{"compound": "tetragonal PbZnO2", "space_group": "#129", "system": "+1% biaxial strain in the (001) plane", "method": "GGA-PBEsol", "remark": "doubtful: the gap is so narrow that the bands may be inverted", "electron effective mass [electron masses]": 0.25}
{"compound": "tetragonal Al5As4Sb", "space_group": "#119", "system": "-0.5% biaxial strain in the (001) plane", "method": "GGA-PBEsol", "energy relative to the unstrained cell [meV/atom]": 0.401, "mean in-plane stress, positive in tension [GPa]": -0.509}
{"compound": "iron monoselenide", "system": "2D form", "method": "LDA", "remark": "doubtful", "lowest optical phonon at the zone centre (negative if imaginary) [cm⁻¹]": 149.4}
{"compound": "trigonal SnSi3C2Ge2", "space_group": "#156", "method": "MACE-MPA-0 (machine-learned potential)", "bulk modulus [GPa]": 84}
{"compound": "hexagonal diamond elemental tin", "method": "AM05", "volume [Å³ per atom]": 35.7, "experiment": "Sn (I41/amd): volume 27.05 Å³/atom (diffraction)"}
{"compound": "trigonal CaMg2As2", "space_group": "#164", "method": "GGA-PBE", "formation energy [eV per atom]": -0.95}
{"compound": "MnAl6", "space_group": "Cmcm", "system": "+2.25% biaxial strain in the (001) plane, other dimensions held", "method": "GGA-PBEsol", "density of states within about 0.4 eV of the Fermi level [states/eV per atom]": 0.356}
{"compound": "monoclinic K2Sn2Se5", "space_group": "#15", "system": "at 4.5 GPa", "method": "r²SCAN", "remark": "doubtful: the k-points may have missed a band edge, or a crossing of bands", "calculated band gap [eV]": 1.17}
{"compound": "monoclinic HfMoO5", "space_group": "#6", "method": "PET-MAD-S 1.6+D3(BJ) (machine-learned potential)", "remark": "without LO-TO splitting", "highest zone-center phonon [cm⁻¹]": 893}
{"compound": "trigonal In2Ge2O5", "space_group": "#164", "method": "vdW-DF-cx", "remark": "doubtful: it includes the strain energy of another functional's geometry", "formation energy [eV per atom]": -1.23}
{"compound": "trigonal Sc3InGa2N6", "space_group": "#156", "system": "-2.4% biaxial strain in the (0001) plane", "method": "r²SCAN+rVV10+SOC", "energy relative to the unstrained cell [meV/atom]": 21.09, "mean in-plane stress, positive in tension [GPa]": -13.51}
{"compound": "cubic tungstia", "space_group": "#221", "system": "-0.8% biaxial strain in the (110) plane", "method": "GW (G₀W₀@PBE)", "calculated band gap [eV]": 1.15, "experiment": "unstrained WO3 (P21/c): band gap 2.6 eV"}
{"compound": "Ti2CO2", "space_group": "I-4m2", "system": "+3% uniaxial strain along [100], other dimensions held", "method": "PET-MAD-S 1.6 (machine-learned potential)", "energy relative to the unstrained cell [meV/atom]": 7.375, "uniaxial stress, positive in tension [GPa]": 5.903}
{"compound": "tetragonal SnWO5", "space_group": "#107", "method": "r²SCAN", "electron effective mass [electron masses]": 1.30}
{"compound": "monoclinic LiCoRe2O8", "space_group": "#15", "method": "PBE+U", "largest spin moment on one atom [μB]": 2.310}
{"compound": "A15 Ti3Ir", "space_group": "Pm-3n", "system": "-2.4% uniaxial strain along [111], other dimensions held", "method": "PET-MAD-S 1.6 (machine-learned potential)", "lowest optical phonon at the zone centre (negative if imaginary) [cm⁻¹]": 123.9}